Computed values

1. orthorhombic ZrTiO₄(100) surface in Pmn2₁, no. 31, film 5.8 angstroms in thickness: hybrid DFT (HSE06) calculated band gap 5.8 eV; vs expt.: bulk ZrTiO4 (alloy, Pbcn): band gap 3.65 eV (diffuse reflectance at room temperature)
2. rhombohedral CrBr₃, neutral bromine interstitial (Brᵢ), 32-site supercell: DFT (r2SCAN) net spin moment of the cell 23 μB, largest spin moment on one atom 3.048 μB
3. rhombohedral Al₂TeSe in R3m, no. 160, 2D sheet, 3-layer: SevenNet-l3i5+D3(BJ) (machine-learned potential) cleavage energy 0.2 J/m2
4. HfZr2TiO8 in Pm, Bi substituting for Ti, 1 in 4: DFT (r2SCAN) (remark: doubtful: it includes the strain energy of another functional's geometry) substitution energy 7.2 eV
5. rhombohedral Al4C3 in R-3m, neutral C vacancy (6-fold site), under -1.5% of biaxial strain in the (0001) plane, 28-atom cell: vdW-DF-cx calculated gap between filled and empty levels 0.000 eV
6. tetragonal PtHgPb₄(100) surface in I422, no. 97, film 7.6 angstroms in thickness: revPBE work function 3.7 eV
7. monoclinic WMoN₂ in Cm, no. 8: r2SCAN+rVV10 density of states within about 0.4 eV of the Fermi level 0.439 states/eV per atom
8. monoclinic HfZrO₄ in C2/m, no. 12: PBE+D3(BJ) lattice constant a 10.78 Å, lattice constant b 3.246 Å, lattice constant c 5.624 Å, density 6.591 g/cm³, mean distance to the nearest neighbour 2.101 Å, β of the conventional cell 121.3 °
9. rhombohedral Sc₂Al₃In₃O₁₂ in R3, no. 146: DFT (PBEsol) energy of formation -2.6 eV/atom
10. cubic PdSe₂(001) surface, film 12.4 angstroms in thickness: DFT (PBEsol) (remark: doubtful) density of states within about 0.2 eV of the Fermi level 0.474 states/eV per atom
11. rhombohedral Zr₂N₂ClBr in R3m, no. 160: SCAN mean electron mass 0.81 m_e
12. rutile TiO₂(100) surface, film 7.0 angstroms in thickness: optB86b-vdW ionization energy 7.9 eV; vs expt.: TiO2 (P42/mnm): ionisation energy 8.2 eV ((110) face)